DFT results

| Crystal | Space group | Case | Functional | Remark | Result | measured |
|---|---|---|---|---|---|---|
| B2 ScRh | Pm-3m | - | RPA@PBEsol | doubtful: it includes the strain energy of another functional's geometry | enthalpy of formation -1.03 eV per atom | formation enthalpy = -189 kJ/mol |
| vacancy-ordered double perovskite Cs$_{2}$SnCl$_{6}$ | - | - | HSE03 | - | theoretical E$_{gap}$ 3.76 eV | band gap = 3.9 eV (vacancy-ordered double perovskite) |
| tetragonal ScZrBi | I4/mmm, no. 139 | - | GGA-PBEsol | - | atomic volume 23.3 Å^3/atom | - |
| monoclinic Li$_{6}$Ba$_{4}$TaNbN$_{8}$ | C2, no. 5 | - | GGA-PBEsol | - | atomic volume 15.0 Å^3/atom | - |
| monoclinic Ba$_{4}$SiGe$_{3}$ | Cm, no. 8 | - | r²SCAN | - | a 10.16 angstrom; b 8.548 angstrom; lattice parameter c 6.542 angstrom; density 5.045 g/cm3; average nearest-neighbor distance ⟨d$_{NN}$⟩ 3.010 angstrom; lattice parameter β (conventional cell) 112.8 deg | - |
| Ni5Au2Sn | I4/mmm | - | SevenNet-0 (machine-learned potential) | - | enthalpy of formation -0.04 eV per atom | - |
| monoclinic BaSb$_{3}$ | P2$_{1}$/c, no. 14 | - | r²SCAN | - | atomic volume 37.4 Å^3/atom | - |
| trigonal Hg$_{2}$ZnSeTe$_{2}$ | P3m1, no. 156 | - | vdW-DF | - | enthalpy of formation -0.30 eV per atom | - |
| In2Al5P3As4 | R3m | at 3 GPa | GGA-PBEsol | - | direction-averaged hole mass m$_{h}$ (harmonic mean) 0.254 m_e | - |
| monoclinic C$_{14}$H$_{18}$Ag$_{2}$Cl$_{4}$N$_{2}$ | C2/m, no. 12 | -3% biaxial strain in the (001) plane | LDA | - | theoretical E$_{g}$^dir 0.734 eV | - |
| Sr2LaRuO6 | P4/mmm, no. 123 | - | r²SCAN | - | maximum local spin moment 2.124 μ_B | - |
| trigonal Cd$_{3}$Zn$_{3}$SSe$_{5}$ | P3m1, no. 156 | - | HSE | - | theoretical E$_{g}$^dir 1.666 eV; direction-averaged hole mass m$_{h}$ (harmonic mean) 0.402 m_e | - |
| WCoPb$_2$O$_6$ | Fm$\bar{3}$m, no. 225 | - | HSE | - | theoretical E$_{gap}$ 0.00 eV | - |
| cubic MgRh$_{2}$S$_{4}$ | Fd-3m, no. 227 | on the lattice of MnRh2S4 | PET-OMat-S (machine-learned potential) | - | polycrystalline longitudinal sound velocity 5.886 km/s; v$_{t}$ (polycrystal) 2.838 km/s; Debye temperature derived from elastic moduli 362.0 K | - |
| Mg3BN3 | P4/mmm | -1% biaxial strain in the (001) plane | HSE | - | theoretical E$_{g}$^dir 1.665 eV; optical transition energy (median) 9.164 eV; strain energy 2.173 meV atom⁻¹; mean in-plane stress σ$_{∥}$ (positive = tensile) -3.114 GPa | - |
| MgZr2N | C2/m | - | PET-OMat-S (machine-learned potential) | doubtful | enthalpy of formation -0.92 eV per atom | - |
| Sc3S | Cmcm | -3% uniaxial strain along [010] | r²SCAN | - | mean density of states in a window of roughly ±0.2 eV centred on E$_{F}$ 0.960 states/eV per atom; strain energy 6.318 meV atom⁻¹; tension-positive uniaxial stress -2.941 GPa | - |
| tetragonal O | P4$_{1}$2$_{1}$2, no. 92 | at 4 GPa | SCAN+rVV10 | - | total magnetic moment per atom 1.00 μB/atom | - |
| monoclinic LuTaS$_{4}$ | P2/c, no. 13 | - | GGA-PBEsol | - | direction-averaged hole mass m$_{h}$ (harmonic mean) 0.390 m_e; optical transition energy (median) 3.411 eV | - |
| monoclinic CuHg$_{2}$InS$_{4}$ | Cm, no. 8 | -3.6% biaxial strain in the (100) plane | N12 | - | atomic volume 22.1 Å^3/atom | - |
| orthorhombic AgCuHgGeSe$_{4}$ | Ama2, no. 40 | - | PET-OMat-S (machine-learned potential) | - | Hill-averaged shear modulus G$_{H}$ 12.53 GPa; polycrystalline Young's modulus (Hill) 34.54 GPa; ω$_{max}$(Γ) of the simulation cell 213.9 cm^-1; relative energy E$_{rel}$ (reference: I-4 ordering) 59.72 meV atom⁻¹; Voigt-Reuss-Hill Poisson ratio ν$_{VRH}$ 0.379; polycrystalline longitudinal sound velocity 3.251 km/s | - |
| hexagonal SnTe$_{2}$ | P6$_{3}$mc, no. 186 | -2% biaxial strain in the (0001) plane | r2SCAN+rVV10 | - | strain perpendicular to the (0001) plane 4.138 % | - |
| triclinic ZnCd$_{4}$S$_{4}$Se | P1, no. 1 | -0.5% uniaxial strain along [010] | sX-LDA | - | theoretical E$_{gap}$ 1.75 eV | - |
| Mo2Pd3Au3 | Pmmn | - | r²SCAN | doubtful | mean density of states in a window of roughly ±0.4 eV centred on E$_{F}$ 0.781 states/eV per atom; spin polarization near the Fermi level 4.61 %; maximum local spin moment 1.953 μ_B | - |
| tetragonal Hf$_{2}$Ti$_{2}$BiSb | I4mm, no. 107 | - | HSE | - | K$_{0}$ 123 GPa | - |
| monoclinic CsKLaBiSe$_{4}$ | P2/m, no. 10 | - | GGA-PBEsol | - | theoretical E$_{gap}$ 1.75 eV | - |
| RuAlO3 | R-3 | - | r2SCAN-L | - | mean density of states in a window of roughly ±0.2 eV centred on E$_{F}$ 0.342 states/eV per atom; spin polarization near the Fermi level -99.68 %; maximum local spin moment 0.871 μ_B | - |
| tetragonal Fe$_{4}$IrCoGe$_{2}$ | P-4m2, no. 115 | - | OFR2 | doubtful: it includes the strain energy of another functional's geometry | enthalpy of formation -0.14 eV per atom | - |
| tetragonal Zr$_{4}$RhCo$_{3}$ | P4/mmm, no. 123 | - | GGA-PBEsol | - | theoretical E$_{gap}$ 0.00 eV | - |
| monoclinic Mg$_{2}$Ta$_{2}$O$_{7}$ | C2/m, no. 12 | - | optB88-vdW | - | atomic volume 13.8 Å^3/atom | - |
| tetragonal VMoFe | P4/nmm, no. 129 | - | MACE-MPA-0 (machine-learned potential) | without LO-TO splitting | highest-frequency Γ mode without LO–TO splitting 303 cm^-1 | - |
| hexagonal Mg$_{4}$RhPdGe$_{2}$ | P-6m2, no. 187 | - | PET-OMat-S (machine-learned potential) | - | lowest ω$_{opt}$(Γ) (< 0 if imaginary) 77.34 cm^-1 | - |